Task: estimate the DFT (PBE) result for w-BN.
Answer: calculated E_gap 5.3 eV
In experiments on BN (hexagonal, P63/mmc), the band gap is 6.5 eV (approximate value).

Q: What does PET-OMAD-S (machine-learned potential) give for In3SbBi2 (P3m1)?
A: The heat of formation is 0.0 eV/atom.

Q: What does DFT-LDA give for h-BN-type MgO (started as P63/mmc) (remark: without LO-TO splitting)?
A: The maximum zone-center phonon frequency (no LO-TO splitting) is 558 cm⁻¹.
As measured, MgO (rocksalt, Fm-3m) has a highest zone-centre phonon of 396 cm⁻¹ (single crystal, 300 K, infrared spectroscopic ellipsometry).

Q: What does DFT (PBEsol) give for CoRuNi2Ge4 (cobalt ruthenium nickel germanide) (Pm) (+1.2% uniaxial strain along [010])?
A: The electronic density of states near the Fermi level (within about 0.2 eV) is 0.387 states/eV per atom, the ΔE vs. the undeformed cell is 0.432 meV/atom and the longitudinal stress in uniaxial tension (+) or compression (−) is 0.971 GPa.